Crystal; Symmetry; System; observed; Functional; Remark; Result
monoclinic Mn₂V₂O₇ (manganese pyrovanadate); C2/m; P(O) defect (4-fold site), 1 in 21; undoped Mn2V2O7 (beta, monoclinic thortveitite-like, C2/m): band gap 1.75 eV (powder, UV-vis diffuse reflectance); PBE0; -; "calculated largest E_g near the Fermi energy 1.328 eV; calculated occupied-unoccupied gap 1.328 eV; cell spin magnetic moment 29 μ_B; maximum site-projected spin moment 3.979 μ_B"
trigonal ZnSiN₂ (zinc silicon nitride); P3m1; neutral V(Zn) defect, 36-atom cell; -; PBE; -; "average outward movement of the atoms coordinating the defect site 0.003 Å; greatest distance moved by any host atom 0.090 Å"
orthorhombic HfZrTi₂O₈ (hafnium zirconium titanium oxide); Cmm2; Bi(Hf) defect, 1 in 4; -; r²SCAN+D3(BJ)-ATM; doubtful: it includes the strain energy of another functional's geometry; substitutional energy 8.82 eV
tetragonal intermetallic RuFe₂Ni (110); P4/mmm; 4.2 Å film; -; r2SCAN; -; "DOS within ~0.2 eV of E_F 0.789 states/eV per atom; spin polarization ratio near the Fermi energy -35.16 %; maximum site-projected spin moment 3.260 μ_B"
orthorhombic TiCoSi₄ (titanium cobalt silicide); Amm2; (010) slab, 6.9 Å film; -; r2SCAN; -; surface energy σ 1.29 J/m2
rocksalt scandium antimonide (001); -; 17.6 Å film; -; PBE+rVV10L; -; E_vac − E_F 4.36 eV
trigonal CaZrO₃ (calcium zirconate); P3m1; (11-20) slab, 3.5 Å film; -; LDA; -; IP 5.83 eV
argutite (germanium dioxide); -; In(Ge) defect, 1 in 8; undoped GeO2 (rutile, P42/mnm): band gap 4.6 eV (single crystal, spectroscopic ellipsometry); PBE; -; "calculated largest E_g near the Fermi energy 1.344 eV; calculated occupied-unoccupied gap 0.000 eV"
trigonal MgCd₂ZnO₄ (magnesium cadmium zinc oxide); P3m1; La(Mg) defect, 1 in 4; -; PET-OMat-S (machine-learned potential); -; substitutional energy -1.47 eV
trigonal PbCdI₄ (lead cadmium iodide); P3m1; neutral Cd(Pb) defect, 24-atom cell, from the pure elements; -; PBE+D3(BJ); -; energy of formation 0.24 eV
trigonal CrFeSb₂ (chromium iron antimonide); P-3m1; (10-10) slab, 10.2 Å film; -; PBEsol; -; "average nearest-neighbor distance ⟨d_NN⟩ 2.563 Å; separation of the film's two opposite outermost atomic planes 9.060 Å; minimum nearest-neighbour distance 2.527 Å"
Mo; Im-3m; Ta substituting for Mo, 6.25% Ta; -; PBE; doubtful: differences from other cells or methods may come from unequal k-meshes, smearings or other settings; DOS within ~0.4 eV of E_F 0.578 states/eV per atom
cubic Ga₃BP₄; P-43m; -; -; r2SCAN; -; orientationally averaged effective hole mass (harmonic average) 0.308 m₀
tetragonal Fe₅CuPd₂N₂ (iron copper palladium nitride); I4/mmm; -; -; PBE; -; calculated energy band gap 0.00 eV
monoclinic SnGe₃SeSTe₂; Pm; -; -; GLLB-SC; -; m_e* 0.38 m₀
In₃AlGa₂Se₆ (indium aluminum gallium selenide); -; 2D sheet; -; PBE+rVV10L; -; orientationally averaged effective hole mass (harmonic average) 2.732 m₀